Simulation summary

With r²SCAN, we obtain for MnGa<sub>4</sub>P<sub>5</sub> (I-4) a largest atomic moment of 3.70 μB, a magnetisation of 0.23 T, a size of the spin polarisation at Fermi level of 100 % and a lead of parallel spins over the best other order of 67 meV per magnetic atom.
With r2SCAN+rVV10, we obtain for CuMgNi<sub>3</sub>O<sub>5</sub> (C2/m) a formation energy of -1.47 eV per atom.
With r2SCAN+rVV10, we obtain for Tl<sub>4</sub>BaSnTe<sub>4</sub> (R-3m) a net magnetic moment of 0.00 μB per atom.
With HSEsol, we obtain for KCaInSb2 (I-4m2) a formation energy of -0.62 eV per atom.
Calculations on Gd5Ni3 (P63/mcm) with PBE yield a density of 8.62 g/cm³, an energy above competing phases of 54 meV/atom, a cohesive energy of 4.35 eV/atom and a states at Fermi level of 1.07 per eV per atom.
Calculations on InIBr<sub>2</sub> (C2/m) with optB86b-vdW yield a lattice energy of 142.5 kJ/mol.
With rev-vdW-DF2, we obtain for TlOCl (R-3m) a barrier to sliding of 1.03 meV/Å² and a barrier to sliding, at the harder gap if there are two of 1.03 meV/Å².
With r²SCAN, we obtain for Hf<sub>3</sub>Ta<sub>3</sub>Ga<sub>2</sub>B (P-62m) (nonmagnetic calculation) a volume of 17.1 Å³ per atom.
With PBE, we obtain for perovskite LaRhO<sub>3</sub> a net magnetic moment of 0.00 μB per atom.
Calculations on NaSiB<sub>5</sub> (P4mm) with r2SCAN+rVV10 yield a volume of 12.1 Å³ per atom.
Calculations on Li<sub>4</sub>CuSeO<sub>6</sub> (C2/m) with r²SCAN yield a volume of 8.6 Å³ per atom.
Calculations on KHPOF<sub>5</sub> (P2<sub>1</sub>) with r2SCAN+rVV10 yield a net magnetic moment of 0.00 μB per atom.
Calculations on double perovskite Ba<sub>2</sub>ZnMoO<sub>6</sub> with r2SCAN+U yield a net magnetic moment of 0.00 μB per atom.
Calculations on Mn<sub>2</sub>NiBe (Pmma) with r2SCAN+rVV10 yield a formation energy of -0.11 eV per atom.
Calculations on Ba2CoWO6 (Fm-3m) (double counting: following, kelvin: 600) with PBEsol+DMFT at 600 K yield a magnetic ions' share of the states at the poorer edge of the gap by DMFT, taken as 0 if there is no gap or a wide band sets it of 4 % and a mean lasting moment of the Co atoms by DMFT of 2.9 μB.
With DD-r2SCANH with spin-orbit coupling, we obtain for KMgBi (P4/nmm) a calculated band gap of 0.89 eV. Measurements on it find a band gap of 0.02 eV (single crystal, 5.2 K, scanning tunnelling spectroscopy).
With r²SCAN, we obtain for Mn<sub>2</sub>Ir<sub>2</sub>Al (P4/mmm) a density of 12.56 g/cm³, an energy above competing phases of 62 meV/atom, a cohesive energy of 5.46 eV/atom and a states at Fermi level of 0.34 per eV per atom.
Calculations on CsRuSb (P4/nmm) with PBE yield a net magnetic moment of 0.00 μB per atom.
With HSE06, we obtain for Na<sub>3</sub>TaO<sub>4</sub> (C2/c) a calculated band gap of 6.26 eV.
With r2SCAN+rVV10, we obtain for CuSb (P6<sub>3</sub>/mmc) a volume of 19.0 Å³ per atom.
With a learned potential, on a structure that the potential relaxed and DFT didn't, we obtain for PrSnN (C2/m) a volume by a learned potential, on a structure that it relaxed and DFT didn't of 20.82 Å³ per atom, a formation energy by a learned potential, on a structure that it relaxed and DFT didn't of -0.807 eV per atom and an energy above rivals by a learned potential, on a structure that it relaxed and DFT didn't of 234 meV per atom.
Calculations on BaTlPb<sub>2</sub> (P4/mmm) with r²SCAN yield a net magnetic moment of 0.00 μB per atom.
With r²SCAN, we obtain for Zr<sub>3</sub>Ti<sub>2</sub>Zn<sub>3</sub> (P6<sub>3</sub>/mcm) a calculated band gap of 0.00 eV.
With r²SCAN, we obtain for defect chalcopyrite ZnGa<sub>2</sub>S<sub>4</sub> a formation energy of -0.90 eV per atom.